Simulation summary

crystal; space group; functional; result; experiment
InYBa2Te5; Cmc21, #36; r²SCAN+rVV10; computed E_gap 1.1 eV; band gap = 1.36 eV (powder, diffuse reflectance)
Fe2VSn; Fm-3m; HSE06; "μ_spin(Fe) 2.77 μB; μ_spin(V) 0.00 μB"; -